HSE06@PBE run on monoclinic Hf1 O8 Sn3 in #3, at 6 GPa finished: computed band gap Eg = 4.38 eV
DFT (PBEsol) run on tetragonal Ga3 Hg1 Ir4 in #123, on the lattice of Ir4ZnGa3 finished: computed band gap Eg = 0.00 eV
TM run on TiNi3Ge2 in P63/mmc, -0.8% uniaxial strain along [0001] finished: computed band gap Eg = 0.00 eV
DFT (PBEsol) run on monoclinic ordered Ga2.5Al0.5NAs2 in #8, +1.5% uniaxial strain along [001] finished: computed band gap Eg = 0.00 eV
LAK run on orthorhombic Al4 C1 O4 in #36, +2.25% shear strain between [010] and [100] finished: computed band gap Eg = 4.46 eV
HSE12 run on tetragonal Cs2 F5 K1 O1 Sn1 in #107, -2.4% uniaxial strain along [110], other dimensions held finished: computed band gap Eg = 5.28 eV
HSE06 hybrid DFT run on triclinic ordered NaAlAs0.75P0.25 in #1 finished: computed band gap Eg = 0.91 eV
HSE06 hybrid DFT run on Cd3In in Pm-3m finished: computed band gap Eg = 0.00 eV
GW (G0W0 from r2SCAN) run on orthorhombic Cr1 F6 Sr2 in #64 finished: computed band gap Eg = 5.50 eV
DFT (PBEsol) run on orthorhombic In1 O1 P1 Zn1 in #26, -2.25% uniaxial strain along [100], other dimensions held finished: computed band gap Eg = 0.00 eV
v2-sregTM run on Ti5Ru6 in Immm, +1% biaxial strain in the (100) plane finished: computed band gap Eg = 0.00 eV
MS0 run on trigonal ordered Si0.5Ge0.5C in #156 finished: computed band gap Eg = 2.13 eV
GW (G0W0 from r2SCAN) run on Pb2SnS3 in Pmmn, +0.5% biaxial strain in the (001) plane finished: computed band gap Eg = 1.22 eV
HSE06+D3(BJ) run on rhombohedral Sb in R-3m, +4.5% shear strain between [11-20] and [0001] finished: computed band gap Eg = 0.00 eV; vs experiment: unstrained Sb (amorphous): band gap 0.1 eV
LDA (VWN) run on KIrS2 in P63/mmc finished: computed band gap Eg = 0.98 eV
DFT-LDA run on wurtzite CdTe finished: computed band gap Eg = 0.67 eV; vs experiment: CdTe (P63mc): band gap 1.47 eV (film, UV-Vis absorption)